Compound, Space group, Case, Functional, Remark, Result, measured
MnFe2Pt4Ni5, P4mm, +3% uniaxial strain along [001], PBEsol, -, average Poisson strain -0.959 %, -
Li2ScBiS4, C2/m, -, PBEsol, -, calculated lowest direct bandgap 1.759 eV, -
YNi5, P6/mmm, -, PBEsol, -, cell volume per atom 13 Å3/atom, volume = 13.58 Å³/atom (diffraction)
Ge2Si, C2/m, at 4 GPa, LDA, without LO-TO splitting, maximum zone-center phonon frequency (no LO-TO splitting) 497 cm⁻¹, -